CoNiAl2 [P4/mmm] (+2% biaxial strain in the (001) plane) was studied in EAM (force field), where its E_strain equals 6.708 meV atom⁻¹ and its avg. in-plane stress (+ = tension) equals 4.673 GPa.
SnSiO4 [Cmmm] (-1% uniaxial strain along [100]) was studied in DFT-PBE, where its E_strain equals 1.331 meV atom⁻¹ and its uniaxial stress (tension positive) equals -3.855 GPa.
MgBeO2 [P3m1] (+1.5% uniaxial strain along [1-100], other dimensions held) was studied in GW (G0W0 from PBE), where its calculated energy band gap equals 6.88 eV.
Co3Ni4Ge4 [P3m1] (-0.5% biaxial strain in the (11-20) plane) was studied in DFT-PBEsol, where its a-axis length equals 3.910 Å, its c equals 9.766 Å, its calculated density equals 8.973 g cm⁻³, its ⟨d_NN⟩ equals 2.330 Å, its shortest Co–neighbor distance in the first coordination shell equals 2.258 Å and its d_max from Co to its first coordination shell equals 2.602 Å.
MnH2O2 [P-3m1] (on the lattice of MgH2O2) was studied in DFT-HSE06, where its calculated energy band gap equals 3.13 eV.
Fe3CoPdNi [Amm2] was studied in DFT-PBEsol, where its a-axis length equals 3.567 Å, its unit-cell edge length b equals 3.639 Å, its c equals 10.74 Å, its calculated density equals 9.325 g cm⁻³ and its ⟨d_NN⟩ equals 2.483 Å.
Cd2SeTe [R3m] (-2% biaxial strain in the (0001) plane) was studied in DFT-PBE (remark: without LO-TO splitting), where its highest phonon wavenumber at q = 0 (without LO–TO splitting) equals 166 cm^-1.
Within DFT-r2SCAN, CdAl4O7 [C2/c] (+1.2% uniaxial strain along [100]) is found to have a mean atomic volume of 12.2 Å³ per atom.
MnPS3 [C2/m] (+1.8% shear strain between [010] and [100]) was studied in DFT (LDA), where its calculated E_g^dir equals 0.863 eV. Measurements on unstrained MnPS3 (C2/m) find an optical gap of 2.94 eV (with localised transitions between d levels at lower energies, at 5 K).
MgZnO2 [R-3m] (-1% biaxial strain in the (0001) plane) was studied in rigid-ion Morse (force field), where its E_strain equals 2.150 meV atom⁻¹ and its avg. in-plane stress (+ = tension) equals -3.816 GPa.
Within HSE06@PBE, PbCdF4 [P4/mmm] (+3% uniaxial strain along [110]) is found to have a calculated energy band gap of 4.30 eV.
Within DFT-PBEsol, NbMoN2 [P3m1] is found to have an a-axis length of 3.090 Å, a c of 5.945 Å, a calculated density of 7.323 g cm⁻³, a ⟨d_NN⟩ of 1.954 Å, a shortest N–neighbor distance in the first coordination shell of 1.932 Å and a d_max from N to its first coordination shell of 2.070 Å.
Within DFT-PBE, ZnCdSn2O6 [Cm] is found to have a heat of formation of -1.42 eV atom⁻¹.
V [Im-3m] was studied in PET-MAD-S 1.6 (machine-learned potential), where its longitudinal wave speed c_L in a polycrystal equals 4.964 km s⁻¹, its shear sound speed (polycrystalline) equals 1.987 km s⁻¹ and its θ_D^el equals 281.7 K. Experiment gives it a longitudinal speed of sound of 6023 m/s (293 K), a transverse speed of sound of 2774 m/s (293 K) and a Debye temperature of 380 K (low-temperature value).
Within rev-vdW-DF2, CdGe2I6 [P-3m1] is found to have a mean atomic volume of 35.9 Å³ per atom.
Within DFT (LDA), WIrO6 [P4/mmm] (remark: doubtful: it includes the strain energy of another functional's geometry) is found to have a heat of formation of -1.64 eV atom⁻¹.
Within DFT-PBEsol, MnS [R-3m] (+2.4% biaxial strain in the (0001) plane) is found to have an orientationally averaged effective hole mass (harmonic average) of 0.233 m0, a max. atomic spin moment m_s of 3.977 μB, an E_strain of 7.201 meV atom⁻¹ and an avg. in-plane stress (+ = tension) of 3.268 GPa. Experimentally, unstrained MnS (Fm-3m) has an ordered moment of 4.54 μB (for Mn, at 4.2 K, by neutron diffraction).
Mg2Cd4ZnSe7 [R3m] (+1% uniaxial strain along [0001]) was studied in DFT-PBE, where its calculated energy band gap equals 1.09 eV.
Sn7Ge2Si7 [P3m1] (at 1 GPa) was studied in DFT-r2SCAN, where its relative volume variation equals -1.593 %.
Within PET-MAD-S 1.6 (machine-learned potential), GaSbSeTe2 [Imm2] (remark: without LO-TO splitting) is found to have a highest phonon wavenumber at q = 0 (without LO–TO splitting) of 151 cm^-1.
Within rev-vdW-DF2, Mn2P2S3Se3 [Cm] (-1.5% biaxial strain in the (001) plane, other dimensions held) is found to have a total magnetic moment per atom of 0.00 μB/atom.
Within DFT-PBE, V5O12 [C2] is found to have a total magnetic moment per atom of 0.06 μB/atom.
Au5Sb [R32] (-1.6% biaxial strain in the (0001) plane) was studied in DFT-PBEsol, where its D(E) averaged from about 0.2 eV below to about 0.2 eV above E_F equals 0.360 states/eV per atom and its avg. in-plane stress (+ = tension) equals -1.615 GPa.
TaNiSi [F-43m] was studied in AM05, where its heat of formation equals -0.37 eV atom⁻¹.
Sr2RuZrO6 [P4/mmm] (at 8 GPa) was studied in DFT-PBE, where its a-axis length equals 4.014 Å, its c equals 8.027 Å, its calculated density equals 5.951 g cm⁻³, its ⟨d_NN⟩ equals 2.147 Å and its average Zr-site bond length (6 nearest neighbors) equals 2.024 Å.
Within GW (G0W0 from PBE), Al3P2As [P3m1] is found to have a calculated E_g^dir of 3.023 eV.
RbKCl2 [P4/mmm] (+1.5% uniaxial strain along [100], other dimensions held) was studied in DFT-PBE, where its E_strain equals 0.612 meV atom⁻¹ and its uniaxial stress (tension positive) equals 0.366 GPa.
Within DFT-PBE, InGaAlAs3 [P3m1] is found to have a lowest Γ-point phonon frequency excluding acoustic modes (imaginary reported as negative) of 44.81 cm^-1.
TiO2 [P6222] (-4.5% biaxial strain in the (11-20) plane) was studied in DFT-PBEsol, where its E_strain equals 21.14 meV atom⁻¹ and its avg. in-plane stress (+ = tension) equals -3.554 GPa.
Cd6S3Se2Te [Cm] was studied in PBE0@PBE, where its calculated energy band gap equals 2.00 eV.
Within DFT-PBE, BaZrS2 [R-3m] (+1.5% uniaxial strain along [1-100]) is found to have an a-axis length of 3.980 Å, a c of 20.84 Å, a calculated density of 5.150 g cm⁻³, a ⟨d_NN⟩ of 2.775 Å, a shortest S–neighbor distance in the first coordination shell of 2.668 Å and a d_max from S to its first coordination shell of 2.680 Å.
Within DFT-PBE, YSc2N3 [Cmcm] is found to have a conduction-band effective mass of 0.37 m0.